Computed values

Crystal	Space group	expt.	Method	Volume per atom [Å3/atom]
TaTiMo2	C2/m	-	AM05	16
MnP-type NiSi	Pnma	volume 12.15 Å³/atom (diffraction)	HSE12	12